Computed values

* RbCaRu₄SiAs₃ (I4/mmm): r2SCAN computed band-gap energy 0.0 eV
* AgCuIBr (R3m): diffusion Monte Carlo on cohesion (with LDA's fixed nodes) DMC atomization energy per atom 2.50 eV per atom
* SnSb₂Te₄ (R3̄m): HSE06 computed band-gap energy 0.3 eV
* NiMn₂F₆ (P4̄2₁m): PBEsol atomic volume 12 Å3/atom
* TlIrO3 (R-3): rev-vdW-DF2 density ρ 9.19 g/cm³, formation energy with respect to competing phases 99 meV/atom, N(EF) 0.52 per eV per atom
* ZrRh (111) surface (Cmcm): r2SCAN γ_surf 1.7 J/m2
* EuPdIn₄ (Cmcm): r2SCAN ΔHf -0.6 eV per atom
* Cs₂KLaAs₂ (Ibam): r2SCAN density ρ 3.92 g/cm³, formation energy with respect to competing phases 8 meV/atom, cohesive energy per atom 2.88 eV per atom
* perovskite ErCrO₃: PBE (remark: 4f moments left out) magnetic moment 0.0 μ_B/atom
* PdCr₂O₄ (I4₁/amd): r2SCAN max. atomic moment 2.34 μ_B, magnetization 0.61 T, absolute value of the spin polarization at EF 100 %
* Be₃O₂F₂ (Pmc2₁): r²SCAN+rVV10 ΔHf -3.2 eV per atom
* β-KFeSiO₄: r²SCAN+U max. atomic moment 3.81 μ_B, magnetization 0.00 T, ferromagnetic stabilization energy relative to the lowest competing magnetic order -9 meV per magnetic atom
* Ta₂NiB₂ (P4/mbm): r2SCAN density ρ 13.22 g/cm³, cohesive energy per atom 7.27 eV per atom, N(EF) 0.46 per eV per atom
* In3GaS4 (P1): PBE atomic volume 27 Å3/atom
* V₂O₅ (P2₁): r2SCAN atomic volume 10 Å3/atom [experimental value: V2O5 (Pmmn): volume 12.65 Å³/atom (diffraction)]
* AgNiCo3O8 (C2/m): r²SCAN+U density ρ 5.20 g/cm³, formation energy with respect to competing phases 109 meV/atom
* vacancy-ordered double perovskite Rb₂PtBr₆: HSE06 computed band-gap energy 2.1 eV
* MoOBr₄ (I4): r²SCAN+rVV10 magnetic moment 0.0 μ_B/atom
* CsSnBr₂F (Cm): HSE06 magnetic moment 0.0 μ_B/atom
* CrSiS3 (Cmce): PBE max. atomic moment 2.64 μ_B, magnetization 0.00 T, ferromagnetic stabilization energy relative to the lowest competing magnetic order -68 meV per magnetic atom
* Li3Fe2O5 (C2): r²SCAN+U magnetic moment 0.4 μ_B/atom
* K₄Mn₂SiAs₄ (I4̄2m): r²SCAN+rVV10 largest altermagnetic splitting between spin-up and spin-down bands 0.60 eV, energy gain of the most stable altermagnetic configuration over the lowest non-altermagnetic one 0.5 meV per magnetic atom
* LaZrSb (P4/nmm): r²SCAN+rVV10 (remark: the magnetic order is undecided) max. atomic moment 0.22 μ_B, magnetization 0.09 T, absolute value of the spin polarization at EF 4 %, ferromagnetic stabilization energy relative to the lowest competing magnetic order 2 meV per magnetic atom
* Fe₆GaAs (P4/mmm): PBE ΔHf -0.1 eV per atom
* K2NiF4-type Sr₂RuO₄: r2SCAN atomic volume 14 Å3/atom [experimental value: volume 13.60 Å³/atom (diffraction)]
* Li₂EuO₂ (P3̄m1): PBE max. atomic moment 6.59 μ_B, magnetization 1.39 T, absolute value of the spin polarization at EF 100 %, ferromagnetic stabilization energy relative to the lowest competing magnetic order 1 meV per magnetic atom
* GdAl₄ (I4/mmm): r2SCAN magnetic moment 0.0 μ_B/atom
* CeNi6In3 (P6/mmm): PBE atomic volume 16 Å3/atom
* C14 TiMn₂: r2SCAN atomic volume 14 Å3/atom [experimental value: volume 13.38 Å³/atom (diffraction)]
* Sm5ZnBi3 (P63/mcm): r2SCAN (remark: 4f moments left out; the magnetic order is undecided) magnetic moment 0.1 μ_B/atom
* K2MnIrO6 (Fm-3m): PBE ΔHf -1.2 eV per atom
* RbBaGdH₆ (P3̄): r2SCAN atomic volume 18 Å3/atom